compound & symmetry & system & functional & result & observed \\
\hline
SrRh2As2 & I4/mmm & - & r²SCAN & net spin moment 0.00 μB per atom & - \\
trigonal Hf$_{4}$Sc$_{2}$SrS$_{12}$ & P$\bar{3}$1m & - & r2SCAN+rVV10 & bulk modulus 42 GPa & - \\
monoclinic BiSrNa$_{3}$O$_{5}$ & C2/m & - & r2SCAN+rVV10 & net spin moment 0.00 μB per atom & - \\
orthorhombic InAsO$_{4}$ & Pbcn & - & r²SCAN & atomic volume 11.0 Å³ per atom & - \\
rhombohedral Nb$_{2}$Hf$_{2}$Ge$_{2}$C$_{3}$ & R$\bar{3}$m & - & r²SCAN & net spin moment 0.00 μB per atom & - \\
triclinic TaHf$_{9}$TlO$_{21}$ & P$\bar{1}$ & - & r²SCAN & elongation of the Wulff shape 1.18; particle flatness (Wulff model) 7.11; area fraction of the dominant facet family in the Wulff shape 79 %; weighted surface energy of the Wulff shape 0.42 J m⁻²; formation energy of a 5 nm nanoparticle -3.460 eV per atom; sphericity of the equilibrium crystal shape 0.50 & - \\
monoclinic FeCaSiO$_{5}$ & C2/c & element: O & r²SCAN & formation energy of a surface O vacancy 0.62 eV & - \\
(10$\bar{1}$2) hexagonal V$_{4}$Cr$_{2}$N$_{7}$ surface & P$\bar{6}$m2 & - & r²SCAN & surface formation energy 2.62 J m⁻² & - \\
Co3In6Te & I4/mmm & - & r²SCAN & bulk modulus 65 GPa & - \\
cubic Ni$_{7}$O$_{8}$ & Fm$\bar{3}$m & - & r2SCAN+U & bulk modulus 191 GPa & - \\
orthorhombic Ca$_{2}$As$_{2}$O$_{7}$ & Pnma & - & r²SCAN & mass density 3.62 g/cm^3; decomposition energy ΔE$_{d}$ (compound minus competing phases) 18 meV atom⁻¹; cohesive energy 4.97 eV per atom & - \\
TaW7 & P4/mmm & - & r²SCAN & formation enthalpy -0.05 eV per atom & - \\
rhombohedral Cd$_{2}$Ca$_{2}$As$_{2}$S & R$\bar{3}$m & - & HSE06 & calculated band gap E$_{g}$ 1.77 eV & - \\
(111) cubic ZrSc$_{3}$N surface & Pm$\bar{3}$m & - & r²SCAN & work function Φ 3.72 eV & - \\
Zr2ReAl3 & P63/mmc & - & r²SCAN & bulk modulus 152 GPa & - \\
orthorhombic SnInMgAs$_{3}$ & Imm2 & - & r2SCAN+rVV10 & shear modulus 25 GPa; elastic modulus (E) 65 GPa & - \\
orthorhombic TaBa$_{2}$SbP$_{2}$ & Pnma & - & r2SCAN+rVV10 & mass density 5.61 g/cm^3; decomposition energy ΔE$_{d}$ (compound minus competing phases) 191 meV atom⁻¹; cohesive energy 4.76 eV per atom & - \\
trigonal HgTe & P3$_{2}$21 & - & r2SCAN+rVV10 & shear modulus 14 GPa; elastic modulus (E) 36 GPa & HgTe (F-43m): shear modulus 14.7 GPa, Young's modulus 39.4 GPa (290 K, Hill average from single-crystal stiffnesses) \\
KLiSc2Te4 & Cmcm & (021) surface & r2SCAN+rVV10 & surface formation energy 0.50 J m⁻² & - \\
MgCd4O5 & I4/mmm & - & r2SCAN+rVV10 & shear modulus 61 GPa; elastic modulus (E) 162 GPa & - \\
tetragonal Co$_{2}$Mg$_{7}$O$_{9}$ & I4/mmm & - & r2SCAN+U & atomic volume 9.4 Å³ per atom & - \\
Bi2HgO4 & C2/m & - & r2SCAN+rVV10 & mass density 9.56 g/cm^3; cohesive energy 3.44 eV per atom & - \\
tetragonal Bi$_{3}$Au$_{2}$La$_{5}$Sb$_{2}$ & I4/mmm & - & r2SCAN+D4 & atomic volume 32.0 Å³ per atom & - \\
rhombohedral GeAs$_{2}$Te$_{4}$ & R3m & - & HSE06 & calculated band gap E$_{g}$ 0.00 eV & - \\